Simulation summary

When Co₁₀CrTi (P1) is calculated with PET-OMat-S (machine-learned potential), the formation energy is -0.01 eV per atom. We ran r2SCAN on PdNbSi (Pnma) and found that its lattice constant a is 6.462 Å, its lattice constant b is 3.753 Å, its lattice constant c is 7.452 Å, its density is 8.358 g/cm³, its mean distance to the nearest neighbour is 2.509 Å and its shortest distance between two atoms is 2.418 Å. When it is measured, a = 6.43, b = 3.767, c = 7.444 Å (Guinier powder X-ray diffraction, on the paper's own axes). When a neutral Cl vacancy in ThCs₂Cl₆ (P-3m1) (27-atom cell, from the pure elements) is calculated with PET-OMat-S (machine-learned potential), the formation energy is 4.07 eV. When MnFe₂GeN (I4/mcm) is calculated with PBEsol (remark: not the ground state), the elastic Debye temperature is 554.3 K.